First-principles data

We ran rev-vdW-DF2 on ordered AuGaSe1.5Te0.5 (R3m, rhombohedral) and found that its density of states within about 0.2 eV of the Fermi energy is 0.378 states/eV per atom.
When antiperovskite Co4N (+2.4% biaxial strain in (001), no Poisson relaxation) is calculated with rVV10, the density of states within about 0.2 eV of the Fermi energy is 1.413 states/eV per atom, the electron spin polarization in an energy window around E_F is -81.64 %, the maximum site-projected spin moment is 1.951 μ_B, the strain energy is 17.10 meV atom⁻¹ and the mean biaxial stress (tension positive) is 10.39 GPa. Measurements on Co4N (Pm-3m) find an ordered moment of 1.75 μB (film, for Co, 17 K, polarised neutron reflectivity at 0.5 T).
We ran HSE06+D3(BJ) on 1T-Te2Zr (P-3m1, trigonal) and found that its density of states within about 0.2 eV of the Fermi energy is 0.216 states/eV per atom and its average Fermi velocity is 5.338 10⁵ m/s.
We ran GGA-PBEsol on La2PdNiSb2 (P-6m2) and found that its density of states within about 0.2 eV of the Fermi energy is 0.548 states/eV per atom, its G_VRH is 33.65 GPa, its polycrystalline Young's modulus (Hill) is 89.64 GPa, its C11 is 156.2 GPa, its C12 is 100.3 GPa and its C13 is 59.40 GPa.
When HfLiNi (I4mm, tetragonal) is calculated with GGA-PBEsol, the density of states within about 0.2 eV of the Fermi energy is 0.491 states/eV per atom, the average Fermi velocity is 3.579 10⁵ m/s, the G_VRH is 37.73 GPa, the polycrystalline Young's modulus (Hill) is 98.23 GPa, the C11 is 136.1 GPa and the C12 is 89.39 GPa.
When Cu4PdSb (F-43m, cubic) (at 8 GPa) is calculated with r²SCAN+rVV10, the density of states within about 0.2 eV of the Fermi energy is 0.368 states/eV per atom.
We ran TM on Ga4NP2Sb (P-4m2) and found that its density of states within about 0.2 eV of the Fermi energy is 0.096 states/eV per atom.
We ran GGA-PBEsol on blue gold (AuIn2) (-0.8% [111] uniaxial strain) and found that its density of states within about 0.2 eV of the Fermi energy is 0.343 states/eV per atom, its average Fermi velocity is 11.58 10⁵ m/s, its strain energy is 0.165 meV atom⁻¹ and its tension-positive uniaxial stress is -0.411 GPa.
We ran GGA-PBEsol on isoferroplatinum (FePt3) (under biaxial strain of +1.6% in the (001) plane) (remark: not the ground state) and found that its density of states within about 0.2 eV of the Fermi energy is 1.168 states/eV per atom, its average Fermi velocity is 3.050 10⁵ m/s, its electron spin polarization in an energy window around E_F is -40.25 %, its maximum site-projected spin moment is 3.285 μ_B, its strain energy is 6.999 meV atom⁻¹ and its mean biaxial stress (tension positive) is 4.618 GPa. Experimentally, unstrained FePt3 (Pm-3m) has an ordered moment of 3.3 μB (for Fe, neutron diffraction).
When Hf2V2W3 (R-3m, rhombohedral) (in the Ti2V2W3 lattice) is calculated with r²SCAN+D3(BJ), the density of states within about 0.2 eV of the Fermi energy is 1.038 states/eV per atom.
When SrCdO2 (P4/mmm) (on the lattice of SrCuO2) is calculated with WC, the density of states within about 0.2 eV of the Fermi energy is 0.149 states/eV per atom.
When SrPtGe2 (R-3m) is calculated with r²SCAN, the density of states within about 0.2 eV of the Fermi energy is 0.293 states/eV per atom, the average Fermi velocity is 7.480 10⁵ m/s, the orientationally averaged unscreened plasma frequency is 4.641 eV, the in-plane Drude plasma frequency is 5.123 eV, the c-axis Drude plasma frequency is 3.481 eV and the direction-averaged resistivity scaling figure of merit (ρ_0λ) is 17.79 10⁻¹⁶ Ω m².